{"formula": "monoclinic CoAg4O3", "sg": "Cc", "xc": "PBE+U", "largest on-site spin moment [μB]": 2.600}
{"formula": "rhombohedral ZrLi8O6", "sg": "R-3", "experiment": "density 2.99 g/cm³", "xc": "PBEsol", "density ρ [g/cm³]": 3.040, "average nearest-neighbor distance [Å]": 1.929, "cell parameter a [Å]": 5.458, "lattice parameter c [Å]": 15.42, "⟨d⟩ from the Zr site to its 6 NNs [Å]": 2.114}
{"formula": "Ga2TeSe", "sg": "R3m", "case": "-2% biaxial strain in the (0001) plane", "xc": "LDA", "cell volume per atom [A^3/atom]": 25.5}
{"formula": "tetragonal WGeSi", "sg": "I4mm", "case": "under biaxial strain of -0.75% in the (001) plane", "xc": "LAK", "cell volume per atom [A^3/atom]": 14.2}
{"formula": "trigonal TiZrSe2S2", "sg": "P3m1", "case": "under biaxial strain of +1% in the (0001) plane", "xc": "PBE+D3(BJ)", "lattice strain Δd/d_0 of the (0001) planes [%]": -0.418}
{"formula": "triclinic SiO2", "sg": "P1", "case": "under biaxial strain of -1% in the (001) plane", "xc": "PET-MAD-S 1.6 (machine-learned potential)", "energy difference ΔE with respect to the unstrained lattice [meV per atom]": 0.978, "mean in-plane normal stress in the tension-positive convention [GPa]": -0.881}
{"formula": "trigonal HgPd5", "sg": "P3m1", "case": "under biaxial strain of -1% in the (11-20) plane", "xc": "PBE", "energy difference ΔE with respect to the unstrained lattice [meV per atom]": 1.232, "mean in-plane normal stress in the tension-positive convention [GPa]": -1.322}
{"formula": "rock salt CuCl", "experiment": "CuCl (F-43m): highest zone-centre phonon 173 cm⁻¹ (single crystal, 80 K, Raman)", "xc": "LAK", "remark": "without LO-TO splitting", "highest-frequency Γ mode without LO–TO splitting [1/cm]": 87}